First-principles data

crystal, space group, system, method, remark, result, measured
TlGaSSe, -, "neutral S on the Se site in a sheet, calculated in a cell of 36 atoms", PBE+D3(BJ), doubtful, valence band maximum below the vacuum level 5.4 eV, -
LaTaO4, Cmc21, "neutral O vacancy (site 2 of 4), 24-atom cell", PBE0@PBE, -, computed largest gap near EF 3.628 eV; computed electronic gap between occupied and empty levels 2.040 eV, -
Zn3CdTe2Se2, No. 42, -, r2SCAN meta-GGA, -, "longitudinal wave speed cL in a polycrystal 3.897 km/s; speed of sound (shear waves, polycrystal) 2.042 km/s; θD from elastic constants 226.5 K", -
KFeCl3(001) surface, No. 62, slab thickness = 14.2 Å, DFT (PBEsol), -, largest atomic spin magnetic moment 3.417 Bohr magnetons, -
Ta2Hf2CN3, No. 187, "Zr at the Hf position, on 1 of 8 sublattice sites", DFT (PBE), -, electronic DOS in a window of about ±0.4 eV centered on the Fermi energy 0.312 states/eV per atom, -
CdMgTe2, P3m1, -, SevenNet-l3i5 (machine-learned potential), -, highest zone-center phonon frequency of the computed cell 219.8 cm-1, -
GeSiO4(100) surface, No. 113, slab thickness = 6.5 Å, DFT (PBE), -, computed energy gap 2.9 eV, -
CrAlO2Cl2, No. 25, -, MACE-MPA-0+D3(BJ) (machine-learned potential), -, compression modulus 33 GPa, -
Be2Pb2AsP3, R3m, -, DFT (PBEsol), -, ΔEf 0.1 eV per atom, -
rock-salt strontium monoxide(001) surface, -, slab thickness = 7.7 Å, HSE06@PBE, -, conduction band minimum below the vacuum level 1.1 eV, SrO (Fm-3m): electron affinity 1 eV
NaYS2, R-3m, -, DFT (PBE), -, V/N 23 Å^3/atom, "volume 22.49 Å³/atom (302 K, diffraction)"
HfZrTi6Si8, No. 65, -, DFT-LDA, -, computed energy gap 0.0 eV, -
delafossite AgInO2, R-3m, "neutral F interstitial, 28-atom cell", DFT (PBE), -, net magnetic moment of the simulation cell (spin only) 1 Bohr magnetons; largest atomic spin magnetic moment 0.118 Bohr magnetons, -
Pt4SeS7, No. 156, -, PBE+D3(BJ), doubtful: it relaxed to a cell whose proportions differ from the given one's by over 8%; without LO-TO splitting, highest phonon wavenumber at q = 0 (without LO–TO splitting) 351 cm-1, -
In5As3Sb2, I-4m2, "(100) surface, 4.4 Å film", DFT-LDA, -, valence band maximum below the vacuum level 4.9 eV, -
Li3Ag2, P4/mmm, "(110) surface, 4.5 Å film", PBE+D4, doubtful, electronic DOS in a window of about ±0.2 eV centered on the Fermi energy 0.293 states/eV per atom, -